{"compound": "monoclinic InScY2N4", "space_group": "C2/m", "system": "[001] axis strained by +2.4%, remaining dimensions unchanged", "method": "r2SCAN0", "calculated minimum direct band gap [eV]": 3.491}
{"compound": "trigonal ordered ZnSe0.5Te0.5", "space_group": "P3m1", "experiment": "ZnSe0.5Te0.5 (alloy, F-43m): band gap 2.12 eV", "method": "hybrid DFT (HSE06)", "calculated minimum direct band gap [eV]": 1.094}
{"compound": "cubic WZnO4", "space_group": "F-43m", "method": "HSE06@PBE", "calculated minimum direct band gap [eV]": 6.690}
{"compound": "trigonal ScLaO3", "space_group": "P3m1", "system": "lattice fixed to that of LaLuO3", "experiment": "unstrained ScLaO3 (Pnma): band gap 6.0 eV (onset of optical conductivity)", "method": "DFT-PBE", "calculated minimum direct band gap [eV]": 3.130}
{"compound": "half-Heusler CoTiSb", "space_group": "F-43m", "system": "-1% biaxial strain parallel to (111)", "method": "GW (G0W0@PBEsol)", "calculated minimum direct band gap [eV]": 2.148}
{"compound": "HfSSe", "space_group": "P3m1", "method": "GW (G0W0@PBE)", "calculated minimum direct band gap [eV]": 2.437}
{"compound": "trigonal Zn3Hg3Mg2S8", "space_group": "P3m1", "system": "-2% biaxial strain parallel to (0001)", "method": "HSE06@PBE", "calculated minimum direct band gap [eV]": 1.195}
{"compound": "AlN", "system": "+1.2% biaxial strain parallel to (0001)", "experiment": "unstrained AlN (wurtzite, P63mc): band gap 6.2 eV (298 K)", "method": "HSE06@PBE", "calculated minimum direct band gap [eV]": 5.274}
{"compound": "tetragonal SnHfO4", "space_group": "P4/mmm", "method": "HSE06@PBE", "calculated minimum direct band gap [eV]": 2.529}
{"compound": "2H-WS2", "experiment": "smallest direct gap 1.97 eV (roughly, as the A exciton's energy, at an unstated temperature, by spectroscopic ellipsometry, on exfoliated multilayer flakes)", "method": "rev-vdW-DF2", "calculated minimum direct band gap [eV]": 1.802}
{"compound": "Ruddlesden-Popper ZrSr2O4", "system": "-4.5% biaxial strain parallel to (001)", "method": "GW (G0W0@PBE)", "calculated minimum direct band gap [eV]": 5.564}
{"compound": "6H-SiC", "experiment": "SiC (3C, F-43m): smallest direct gap 6.0 eV (298 K)", "method": "PBE+D3(BJ)", "calculated minimum direct band gap [eV]": 3.193}
{"compound": "triclinic MgH2MoO5", "space_group": "P-1", "system": "[001] axis strained by +2%, remaining dimensions unchanged", "method": "DFT (LDA)", "calculated minimum direct band gap [eV]": 3.951}
{"compound": "tetragonal SnSr2GeF8", "space_group": "P4mm", "method": "vdW-DF", "calculated minimum direct band gap [eV]": 3.894}
{"compound": "tetragonal CaBeO2", "space_group": "I-42d", "method": "vdW-DF-cx", "calculated minimum direct band gap [eV]": 4.931}
{"compound": "orthorhombic PAsO4", "space_group": "Pnma", "system": "-0.8% biaxial strain parallel to (001)", "method": "PBE+rVV10L", "calculated minimum direct band gap [eV]": 4.825}
{"compound": "rhombohedral ordered PbSe0.5Te0.5", "space_group": "R-3m", "experiment": "PbSe0.5Te0.5 (alloy, Fm-3m): band gap 0.3 eV (300 K, optical gap)", "method": "HSE06@PBE", "calculated minimum direct band gap [eV]": 0.784}
{"compound": "rhombohedral ordered In0.25Ga0.75Sb", "space_group": "R3m", "experiment": "In0.25Ga0.75Sb (alloy, F-43m): band gap 0.5 eV (polycrystal, 300 K, electrical and optical)", "method": "DFT (r2SCAN)", "remark": "doubtful: the gap is so narrow that the bands may be crossed or inverted", "calculated minimum direct band gap [eV]": 0.019}
{"compound": "R8 Si", "space_group": "R-3", "system": "-0.5% biaxial strain in the (0001) plane", "experiment": "unstrained Si (phase not stated): smallest direct gap 3.4 eV (4.2 K, at the Γ point)", "method": "SCC-DFTB (tight binding)", "calculated minimum direct band gap [eV]": 0.805}
{"compound": "SiC3O8", "space_group": "C2", "method": "hybrid DFT (HSE06)", "calculated minimum direct band gap [eV]": 9.047}
{"compound": "TiO2-II", "space_group": "Pbcn", "experiment": "TiO2 (anatase, I41/amd): smallest direct gap 3.5 eV", "method": "HSEsol", "calculated minimum direct band gap [eV]": 4.138}
{"compound": "delafossite CuRhO2", "space_group": "R-3m", "method": "DFT-PBEsol", "calculated minimum direct band gap [eV]": 0.990}
{"compound": "monoclinic ordered W0.5Mo0.5Si2", "space_group": "P2", "system": "(001)-plane biaxial strain: +3%, cell clamped out of plane", "method": "hybrid DFT (HSE06)", "calculated minimum direct band gap [eV]": 0.878}
{"compound": "Na5MnO4", "space_group": "Pmn21", "system": "spins alternating (001) planes", "method": "DFT-PBE", "calculated minimum direct band gap [eV]": 0.842}
{"compound": "monoclinic KH2PO3S", "space_group": "Cm", "system": "+2% biaxial strain parallel to (100)", "method": "HSE06@PBE", "calculated minimum direct band gap [eV]": 5.958}
{"compound": "ScInGa2O6", "space_group": "R3", "system": "-1% biaxial strain in the (0001) plane", "method": "DFT (LDA)", "calculated minimum direct band gap [eV]": 3.307}
{"compound": "trigonal ordered In0.5Ga0.5N", "space_group": "P3m1", "experiment": "In0.5Ga0.5N (alloy, wurtzite, P63mc): band gap 1.75 eV (film, 295 K, optical absorption)", "method": "PBE0", "calculated minimum direct band gap [eV]": 2.109}
{"compound": "Li4Cl3Br", "space_group": "C2/m", "method": "HSE06@PBE", "calculated minimum direct band gap [eV]": 6.842}
{"compound": "orthorhombic Cu2CsI3", "space_group": "Cmcm", "method": "hybrid DFT (HSE06)", "calculated minimum direct band gap [eV]": 3.270}
{"compound": "Zn2HfSnO6", "space_group": "R3", "system": "at 8 GPa", "method": "DFT-PBEsol", "calculated minimum direct band gap [eV]": 2.861}
{"compound": "AgAlO2", "space_group": "P63/mmc", "system": "+1.5% biaxial strain in the (0001) plane", "method": "GW (G0W0@PBEsol)", "calculated minimum direct band gap [eV]": 4.112}
{"compound": "SnSiO4", "space_group": "Cmmm", "method": "MS2", "calculated minimum direct band gap [eV]": 2.668}